Simulation summary

Within HSE06@PBE, cubic Ca2 O6 Pb1 Zr1 in Fm-3m is found to have a calculated band gap of 4.49 eV. tetragonal K1 Li2 P1 S4 in I-42m was studied in HSE06@PBE, where its calculated band gap equals 3.57 eV. Within HSEsol, topaz-type Al2GeO4F2 is found to have a calculated band gap of 6.38 eV. GaAl3N4 in Pm was studied in GW (G0W0@PBE), where its calculated band gap equals 5.03 eV. In the lab, Al0.75Ga0.25N (alloy, wurtzite, P63mc) shows a band gap of 5.25 eV (film, 300 K, deep-UV photoluminescence). trigonal ordered SnS1.5Se0.5 in P3m1 (keeping the Zr2S3Se lattice) was studied in DFT (PBE), where its calculated band gap equals 0.70 eV. orthorhombic indium(III) arsenide (InAs) in Immm (keeping the InSb lattice) was studied in DFT (LDA), where its calculated band gap equals 0.00 eV. Measurements on unstrained InAs (F-43m) find a band gap of 0.35 eV (bulk). Within LAK, trigonal ordered ZnSe0.5Te0.5 in P3m1 is found to have a calculated band gap of 1.16 eV. Experiment gives ZnSe0.5Te0.5 (alloy, F-43m) a band gap of 2.12 eV. Within DFT (LDA), trigonal ordered HgS0.5Se0.5 in P3m1 (under uniaxial strain of +1.5% in the [0001] direction, other dimensions fixed) is found to have a calculated band gap of 0.00 eV. InGaTe2 in I222 was studied in TASK, where its calculated band gap equals 0.50 eV. cubic cesium tin tribromide ((110) plane strained biaxially by +0.5%) was studied in GLLB-SC, where its calculated band gap equals 1.17 eV. Ga4Te3Se in P3m1 (+1% uniaxial strain along [0001]) was studied in r2SCAN+D3(BJ), where its calculated band gap equals 0.80 eV. Within DFT (PBE), baddeleyite-type titania is found to have a calculated band gap of 2.30 eV. In experiments on TiO2 (phase not stated), the band gap is 3.0 eV (298 K).